Calculated properties

DFT (PBEsol) gives ordered Al<sub>0.25</sub>In<sub>0.75</sub>N (P-43m) a lattice parameter along the a axis of 4.827 Å.

Experiment gives Cu (Fm-3m) a volume of 11.50 Å³/atom (diffraction). r2SCAN meta-GGA gives Cu (Fm-3m) a volume of 11.4 Å3/atom.

DFT (PBE) gives RuCuAl (Fmmm) an electronic density of states near the Fermi level (within about 0.4 eV) of 0.597 states/eV per atom.

DFT-LDA predicts that the (100) facet of Mo<sub>2</sub>Re (Fmmm) (slab thickness = 7.8 Å) has an E<sub>vac</sub> − E<sub>F</sub> of 4.37 eV.

PBE0@PBE gives a two-dimensional crystal of BiSbI<sub>6</sub> a theoretical band-gap energy of 3.62 eV.

DFT (PBEsol) gives ordered Al<sub>1.5</sub>Ga<sub>0.5</sub>O<sub>3</sub> (Cm) a mixing enthalpy with respect to C2/m Al<sub>2</sub>O<sub>3</sub> and C2/m Ga<sub>2</sub>O<sub>3</sub> of -3.296 meV/atom.

HSE06 hybrid DFT predicts that a thin (110)-oriented layer of CsI (~10 Å thick, outermost Cs replaced by Rb) has a theoretical band-gap energy of 3.86 eV.

DFT (PBEsol) gives ordered In<sub>0.4</sub>Al<sub>0.6</sub>As (R3m) (remark: doubtful: it includes the strain energy of another functional's geometry) a ΔH<sub>f</sub> of -0.31 eV atom⁻¹.

DFT (PBEsol) gives the (11-20) surface of KMgAs (P63mc) (6.7 Å film) an ionization energy of 3.79 eV.

r2SCAN meta-GGA gives YScTa<sub>2</sub>O<sub>8</sub> (P2) (remark: doubtful) a hole conductivity effective mass (directional harmonic mean) of 2.734 m₀.

MACE-MPA-0+D3(BJ) (machine-learned potential) predicts that Sn-site Sb (Sb<sub>Sn</sub>) in SnS<sub>2</sub> (I4<sub>1</sub>/amd) (1 in every 8 substituted) has an energy of substitution of 0.94 eV.

DFT (PBE) predicts that TaSbO<sub>5</sub> (Amm2) has a lattice parameter along the a axis of 3.867 Å, a unit-cell parameter b of 3.893 Å and a lattice constant c of 13.15 Å.

r2SCAN meta-GGA predicts that Sn substituting for Si in ε-FeSi (P213) (1 in 16) (remark: doubtful: the moment doesn't fit the electron count, so bands are partly filled on this k-mesh) has a net spin magnetic moment per cell of 17.55 Bohr magnetons and a max. atomic spin moment m<sub>s</sub> of 1.811 Bohr magnetons.

r2SCAN meta-GGA gives the (100) facet of Ta<sub>2</sub>WMo<sub>2</sub> (C2/m) (slab thickness = 6.5 Å) an electronic density of states near the Fermi level (within about 0.2 eV) of 1.107 states/eV per atom.

DFT (PBE) gives ordered CdSe<sub>0.25</sub>Te<sub>0.75</sub> (Cm) a lattice parameter along the a axis of 17.08 Å, a unit-cell parameter b of 4.614 Å, a lattice constant c of 7.975 Å, a crystallographic density D<sub>x</sub> of 5.447 g cm⁻³, a mean NN distance of 2.783 Å and a lattice angle β of the conventional cell of 117.8 degrees.

MACE-MPA-0 (machine-learned potential) gives a sheet of In2SbBi (P4mm) (1 layer) (remark: doubtful: it includes the strain energy of another functional's geometry) a ΔH<sub>f</sub> of 0.04 eV atom⁻¹.